Formula & Space group & System & Method & Remark & Result & lab value \\
\hline
Ag2Se & P2_1/c & (001) facet & r2SCAN meta-GGA & - & IP 5.3 eV & - \\
Pb2Sc6N3S2 & R-3m & (0001) surface & r2SCAN meta-GGA & - & work function φ 4.7 eV & - \\
Ti3WSi4As4 & P4mm & - & r2SCAN meta-GGA & - & calculated density 6.61 g/cm³; energy above the lowest-energy combination of other phases 69 meV atom⁻¹; cohesive energy 4.91 eV atom⁻¹; electronic density of states at the Fermi level N(E_F) 0.33 per eV per atom & - \\
BaTe3 & P-421m & - & r²SCAN+rVV10 & - & calculated density 6.14 g/cm³; energy above the lowest-energy combination of other phases -9 meV atom⁻¹; cohesive energy 3.49 eV atom⁻¹ & - \\
Cu2PoO4 & I4_1/a & (101) facet & r²SCAN+U+rVV10 & may be polar & surface energy γ 1.5 J/m2 & - \\
NiTh(BO3)2 & R-3 & neutral missing oxygen atom, O-rich & r²SCAN+U & - & defect formation enthalpy ΔH_f 7.6 eV & - \\
BaIrGeO & P4/nmm & - & r²SCAN+rVV10 & - & surface energy of the most stable facet and termination 0.63 J/m2; work function of the most stable termination of the lowest-energy surface 1.25 eV & - \\
KBa2Au4 & I-42d & (100) facet & r2SCAN meta-GGA & - & surface energy γ 0.4 J/m2 & - \\
Ag & R-3m & - & r²SCAN+rVV10 & - & average surface energy γ_avg of the Wulff particle 1.25 J/m2; percentage of total facet area from the dominant form in the equilibrium morphology 18 %; particle flatness (Wulff model) 1; elongation of the equilibrium crystal shape 1.03; Wadell sphericity of the Wulff polyhedron 0.95; formation energy E_f of 5 nm NPs 0.169 eV atom⁻¹ & Ag (Fm-3m): mean surface energy = 1.13 J/m² \\
OsSbP & P21/c & - & r2SCAN meta-GGA & - & average volume per atom 18 Å3/atom & - \\
Ta2O5 & Fm-3m & - & HSE06 hybrid DFT & - & enthalpy of formation -2.9 eV atom⁻¹ & Ta2O5 (phase not stated): formation enthalpy = -489 kcal/mol (298 K) \\
ScZr3C4 & I4/mmm & - & r2SCAN meta-GGA & - & average volume per atom 13 Å3/atom & - \\
Ac4O3I4 & Pmm2 & - & rev-vdW-DF2 & - & computed band gap 0.3 eV & - \\
La2SbTe & P4/mmm & - & r²SCAN+rVV10 & - & computed band gap 0.0 eV & - \\
KTaN2 & Pna2_1 & - & HSE06 hybrid DFT & - & computed band gap 3.5 eV & KTaN2 (Pbca): band gap = 2.5 eV (powder, diffuse reflectance) \\
NiCr2O7 & R-3 & - & r²SCAN+U+rVV10 & - & average volume per atom 15 Å3/atom & - \\
ordered TiGe0.125Si0.875 & Pm & - & r2SCAN meta-GGA & - & average formation energy E_f for a vacancy set 2.08 eV & - \\
ZnBe4S5 & I-4 & - & r²SCAN, averaged at 300 K, over all directions & - & average effective mass of holes 0.76 m_0 & - \\
Ca4GeTe2 & I-42d & neutral missing tellurium atom & r²SCAN+rVV10 & - & vacancy-induced change in total magnetic moment 0.00 μ_B & - \\
K3AgMg4(AsO4)2(PO4)2·4H2O & P1 & - & HSE06 hybrid DFT & - & net magnetization 0.0 Bohr magnetons per atom & - \\
YSc4N5 & R-3m & - & r2SCAN meta-GGA & - & modulus of rigidity 155 GPa; Young's modulus 370 GPa & - \\
KLi3In4Te8 & P-4 & - & r²SCAN+rVV10 & - & average volume per atom 36 Å3/atom & - \\
ordered Ba0.5Sr0.5TiO3 & P4/mmm & (211) facet & r2SCAN meta-GGA & - & surface energy γ 1.2 J/m2 & - \\
KLa2CuMo4O16 & P1 & (010) facet & r2SCAN meta-GGA & may be polar & surface energy γ 0.6 J/m2 & - \\